First-principles data

NiYF₅ (C2/c) / PBEsol (remark: not the ground state) / V/N 14 Å^3/atom
B₅N₄As (I4̄m2) / PET-OMat-S (machine-learned potential) / V/N 7 Å^3/atom
Ta4V2MnCo5 (Amm2) / r²SCAN / V/N 13 Å^3/atom
Sn₂AgBa₂ (C2/m) / r²SCAN (remark: doubtful: this method may have relaxed the cell to another structure than the given one) / V/N 35 Å^3/atom
ZrPd5Ag2 (I4/mmm) / EAM (force field) / V/N 16 Å^3/atom
V₁₂As₃P (Fm3̄) / r²SCAN / V/N 13 Å^3/atom
NiPd2Tl (P4/mmm) / MACE-MPA-0 (machine-learned potential) / V/N 16 Å^3/atom
In₄AuAg₃O₈ (R3̄m) / HSE06 / V/N 15 Å^3/atom
Si4CSn3 (Pmm2) / PET-OMAD-S (machine-learned potential) / V/N 21 Å^3/atom
Pd5PtAl2 (I4/mmm) / MACE-MPA-0 (machine-learned potential) / V/N 15 Å^3/atom
YNa₂KCl₆ (R3̄) / TM / V/N 28 Å^3/atom
CaSnO3 (Cmcm) / r²SCAN+D3(BJ)-ATM / V/N 12 Å^3/atom; vs measured: CaSnO3 (Pm-3m): volume = 10.97 Å³/atom (diffraction)
Ga3AlPAs3 (Pmm2) / PET-OMat-S (machine-learned potential) / V/N 23 Å^3/atom
La₃BaS₄ (Cmmm) / PBEsol / V/N 26 Å^3/atom
Zr3RhCu2Al3 (P-62m) / r²SCAN / V/N 17 Å^3/atom
Ru₄GeSi₃ (P4/mmm) / PET-OMat-S (machine-learned potential) / V/N 13 Å^3/atom
SnMn₂Mg₃Br₁₈ (P1̄) / r²SCAN / V/N 27 Å^3/atom
SnTi₃C (Pm3̄m) / vdW-DF-cx / V/N 15 Å^3/atom
Hf2Zr4Sn2Ge (Amm2) / r²SCAN / V/N 22 Å^3/atom
TlLi₂I₃ (P4̄m2) / WC / V/N 34 Å^3/atom
Al2CS (I-42d) / HSE06 / V/N 15 Å^3/atom
NbLa₂MgO₆ (R3̄) / SevenNet-0 (machine-learned potential) / V/N 13 Å^3/atom
cubic CdO2 (Pa-3) / HSE06 / V/N 13 Å^3/atom
hexagonal Pd₂Ge (P6̄2m) / HISS+SOC / V/N 15 Å^3/atom
MgTe (Cmc21) / r²SCAN / V/N 34 Å^3/atom; vs measured: MgTe (P63mc): volume = 32.42 Å³/atom (diffraction)
SnInAlMgO₆ (R3) / r²SCAN / V/N 11 Å^3/atom
CoFePI (Pmm2) / r²SCAN+rVV10 / V/N 19 Å^3/atom
Rb2TeCl4Br2 (I4/mmm) / HSE06 / V/N 34 Å^3/atom
Ru₄TiSi₃ (Pmmm) / PBEsol / V/N 13 Å^3/atom
Pd₃CoLa₈ (R3̄m) / MACE-MPA-0 (machine-learned potential) (remark: doubtful: it relaxed to a cell whose proportions differ from the given one's by over 8%) / V/N 33 Å^3/atom
InNiRuZr (F4̄3m) / r²SCAN / V/N 16 Å^3/atom
Ti₂ZrAl₄O₁₂ (R3̄) / r²SCAN / V/N 10 Å^3/atom